Simulation summary

When HfZrN2 (space group P4/mmm) is calculated with vdW-DF (remark: without LO-TO splitting), the highest-frequency Γ mode without LO–TO splitting is 479 cm⁻¹.

When trigonal ordered Cd0.25Zn0.75S0.75Se0.25 (space group P3m1) is calculated with vdW-DF (remark: without LO-TO splitting), the highest-frequency Γ mode without LO–TO splitting is 305 cm⁻¹.

When SiGe3 (space group P-6m2) (+2% uniaxial strain along [1-100]) is calculated with LDA (remark: without LO-TO splitting), the highest-frequency Γ mode without LO–TO splitting is 461 cm⁻¹.

We ran PET-OMat-S (machine-learned potential) on monoclinic Ga5AlN6 (space group Cm) (remark: without LO-TO splitting) and found that its highest-frequency Γ mode without LO–TO splitting is 704 cm⁻¹.

When cubic ordered Mg0.75Zn0.25O (space group Pm-3m) (sheared by +1.5% between the [001] and [110] axes) is calculated with PBEsol (remark: without LO-TO splitting), the highest-frequency Γ mode without LO–TO splitting is 517 cm⁻¹.

When tetragonal Sc2BGe2 (space group I4/mmm) is calculated with SevenNet-0 (machine-learned potential) (remark: doubtful: it relaxed to a cell whose proportions differ from the given one's by over 8%; without LO-TO splitting), the highest-frequency Γ mode without LO–TO splitting is 864 cm⁻¹.

We ran SevenNet-l3i5 (machine-learned potential) on monoclinic S2SiO6 (space group P21/c) (remark: without LO-TO splitting) and found that its highest-frequency Γ mode without LO–TO splitting is 945 cm⁻¹.

We ran PBEsol on trigonal YAl2Si2 (space group P-3m1) (at 2 GPa) (remark: without LO-TO splitting) and found that its highest-frequency Γ mode without LO–TO splitting is 394 cm⁻¹.

When rocksalt rubidium fluoride is calculated with LDA (remark: without LO-TO splitting), the highest-frequency Γ mode without LO–TO splitting is 173 cm⁻¹. Experiment gives it a highest zone-centre phonon of 156 cm⁻¹ (far-infrared reflection).

When rhombohedral ordered Ga0.5Al0.5P0.5Sb0.5 (space group R3m) is calculated with SevenNet-l3i5 (machine-learned potential) (remark: without LO-TO splitting), the highest-frequency Γ mode without LO–TO splitting is 378 cm⁻¹.

When monoclinic ordered Y3In0.5Al0.5N4 (space group C2/m) (uniaxial [100] strain of +1.5%) is calculated with PET-OMAD-S (machine-learned potential) (remark: without LO-TO splitting), the highest-frequency Γ mode without LO–TO splitting is 596 cm⁻¹.

We ran optB88-vdW on zinc-blende FeN (space group F-43m) (+0.8% uniaxial strain along [110]) (remark: without LO-TO splitting) and found that its highest-frequency Γ mode without LO–TO splitting is 638 cm⁻¹.

We ran rev-vdW-DF2 on hexagonal Ge2SiC (space group P-6m2) (at 1.5 GPa) (remark: without LO-TO splitting) and found that its highest-frequency Γ mode without LO–TO splitting is 493 cm⁻¹.

We ran PBEsol on cubic gallium(III) nitride (GaN) (space group F-43m) (using the FeN cell parameters) (remark: doubtful; without LO-TO splitting) and found that its highest-frequency Γ mode without LO–TO splitting is 723 cm⁻¹. Experimentally, unstrained GaN (P63mc) has a highest zone-centre phonon of 692 cm⁻¹ (300 K, inelastic x-ray scattering).

We ran r2SCAN on trigonal ordered In0.5Ga0.5N (space group P3m1) (remark: without LO-TO splitting) and found that its highest-frequency Γ mode without LO–TO splitting is 661 cm⁻¹.

We ran SevenNet-0 (machine-learned potential) on CuAu-ordered GaP0.5As0.5 (space group P-4m2) ((001) plane strained biaxially by -3%, remaining dimensions unchanged) (remark: without LO-TO splitting) and found that its highest-frequency Γ mode without LO–TO splitting is 336 cm⁻¹.

We ran PBE on orthorhombic RhIrO4 (space group Cmmm) (remark: without LO-TO splitting) and found that its highest-frequency Γ mode without LO–TO splitting is 719 cm⁻¹.

When trigonal platinum(IV) sulfide (PtS2) (space group P-3m1) (+0.8% (0001) biaxial strain) is calculated with PET-MAD-S 1.6+D3(BJ) (machine-learned potential) (remark: doubtful: it relaxed to a cell whose proportions differ from the given one's by over 8%; without LO-TO splitting), the highest-frequency Γ mode without LO–TO splitting is 347 cm⁻¹. In the lab, PtS2 (P-3m1) shows a highest zone-centre phonon of 343 cm⁻¹ (film, Raman).

We ran BLYP on B2 ruthenium monoaluminide (remark: without LO-TO splitting) and found that its highest-frequency Γ mode without LO–TO splitting is 273 cm⁻¹.

When orthorhombic Ti3WSi4 (space group Pmmm) is calculated with MACE-MPA-0 (machine-learned potential) (remark: without LO-TO splitting), the highest-frequency Γ mode without LO–TO splitting is 378 cm⁻¹.

When a sheet of NbSe2 (+0.5% biaxial strain in its plane) is calculated with PET-MAD-S 1.6 (machine-learned potential) (remark: without LO-TO splitting), the highest-frequency Γ mode without LO–TO splitting is 276 cm⁻¹.

When orthorhombic ordered GaAs0.25Sb0.75 (space group Amm2) is calculated with PBEsol (remark: without LO-TO splitting), the highest-frequency Γ mode without LO–TO splitting is 232 cm⁻¹.

When a 2D slab of indium(II) sulfide (InS) (using the InSe cell parameters) is calculated with PBEsol (remark: without LO-TO splitting), the highest-frequency Γ mode without LO–TO splitting is 264 cm⁻¹.

When a 2D slab of CaH2O2 (strained +1.5% along both in-plane axes) is calculated with PBE (remark: without LO-TO splitting), the highest-frequency Γ mode without LO–TO splitting is 3787 cm⁻¹.